| compound | symmetry | theory | remark | result | lab value |
|---|---|---|---|---|---|
| C1 N1 Ta1 Ti1 | R3m, rhombohedral | PW91 | - | mean atomic volume 10.6 Å³/atom | - |
| zincblende GaN | F-43m, cubic | RPBE+D4 | without LO-TO splitting | top zone-centre optical mode 553 cm^-1 | highest zone-centre phonon 552 cm⁻¹ |